Simulation summary

| crystal | space group | case | functional | remark | result | measured |
|---|---|---|---|---|---|---|
| GdCuF6 | R-3m, #166 | - | MS-PBEl | doubtful: it includes the strain energy of another functional's geometry | formation energy from the elements -2.49 eV/atom | - |
| BI3 | P63/m | at 6 GPa | r2SCAN+D3(BJ) | - | reciprocal of the direction-averaged inverse hole effective mass 0.582 m_0 | - |
| TaPt4S6Se4 | P3m1 | - | r2SCAN+rVV10 | doubtful: two programs disagree under rev-vdW-DF2 | lattice parameter c 27.43 Å | - |
| Zn2SSe | Cm | -0.5% uniaxial strain along [100] | PBEsol | - | calculated direct band gap 1.613 eV | - |
| SrAgSn | P-6m2, #187 | - | MACE-MPA-0 (machine-learned potential) | - | elastic stiffness coefficient c44 24.60 GPa; ν_VRH 0.227; longitudinal wave velocity of the polycrystalline aggregate 3.356 km/s; transverse elastic wave velocity in the polycrystal 1.996 km/s; Debye characteristic temperature from elastic data 217.0 K | - |
| Mg8Ag6AlIn | I4/mmm, #139 | - | r2SCAN | - | formation energy from the elements -0.16 eV/atom | - |
| Sr2HgSn | P4/mmm, #123 | P4/mmm ordered phase, 67% dissimilar pairs | PBEsol | - | electronic density of states near the Fermi level (within about 0.4 eV) 0.442 states/eV per atom; E − E(Fm-3m ordering) 52.16 meV atom⁻¹ | - |
| Pb2CdSnS4 | P4mm, #99 | - | EV93 | - | calculated band-gap energy 0.00 eV | - |
| CuHg2AlTe4 | Pmn2_1, #31 | - | r2SCAN | - | cell parameter a 8.826 Å; lattice parameter b 7.714 Å; lattice parameter c 7.328 Å; volumetric mass density 6.670 g/cm³; mean NN distance 2.657 Å; smallest first-neighbour distance of aluminum 2.633 Å | - |
| rutile tin dioxide | P4_2/mnm, #136 | uniaxial strain ∥ [110]: +1.6% | r2SCAN | - | strain-induced change in total energy 3.368 meV atom⁻¹; axial stress under uniaxial loading (tensile positive) 5.503 GPa | - |
| shandite-type Co3Sn2S2 | - | - | r2SCAN | - | electronic density of states near the Fermi level (within about 0.2 eV) 0.295 states/eV per atom; spin polarisation near the Fermi level 98.19 %; largest local magnetic moment (spin contribution) 0.412 μB | ordered moment 0.3 μB (rhombohedral shandite, for Co, earlier transport measurements as cited) |
| TiCr2AlC2 (chromium titanium aluminum carbide) | P6_3/mmc, #194 | - | PBEsol | without LO-TO splitting | highest optical phonon frequency at Γ 689 cm^-1 | - |
| MgHf5 | P-62m, #189 | - | LDA | - | electronic density of states near the Fermi level (within about 0.2 eV) 0.922 states/eV per atom | - |
| CsRbMgI4 | I4mm, #107 | - | PET-MAD-S 1.6 (machine-learned potential) | - | average volume per atom 45.3 A^3/atom | - |
| In2BiS | P4/mmm, #123 | - | PET-OMat-S (machine-learned potential) | without LO-TO splitting | highest optical phonon frequency at Γ 148 cm^-1 | - |
| MoWCoNi2Si4 | C2, #5 | C2 ordered phase, 0% dissimilar pairs | HSEsol+SOC | - | calculated band-gap energy 0.00 eV | - |
| Ga2SeS | Cm, #8 | uniaxial strain ∥ [100]: -2% | HSE06+D3 | - | calculated band-gap energy 2.06 eV | - |
| wurtzite zinc telluride | P6_3mc, #186 | -1.6% equibiaxial strain in (10-10) | CHGNet 0.3.0 (machine-learned potential) | - | average volume per atom 29.4 A^3/atom | unstrained ZnTe (P63mc): volume 27.59 Å³/atom (diffraction) |
| Co4Sb4SeS3 | R3 | on the lattice of Ir4Sb4SeS3 | HSE03 | - | calculated direct band gap 1.366 eV | - |
| paratellurite (tellurium dioxide) | - | uniaxial strain ∥ [001]: -1% | LDA | - | strain-induced change in total energy 0.796 meV atom⁻¹; axial stress under uniaxial loading (tensile positive) -1.553 GPa | - |
| Cd3Hg3S2Te4 | P3m1 | - | PBEsol+D3(BJ) | doubtful: it includes the strain energy of another functional's geometry | formation energy from the elements -0.21 eV/atom | - |
| Ga4NP3 | P3m1 | +2% uniaxial strain along [1-100], other dimensions held | PBEsol | - | strain-induced change in total energy 3.240 meV atom⁻¹; axial stress under uniaxial loading (tensile positive) 2.933 GPa | - |
| Ti2Te3 | R-3 | -1.5% biaxial strain in the (10-10) plane | HSE06 | - | calculated band-gap energy 0.00 eV | - |
| LaCoIr | Imma, #74 | at 20 GPa | BLYP | - | electronic density of states near the Fermi level (within about 0.2 eV) 1.007 states/eV per atom | - |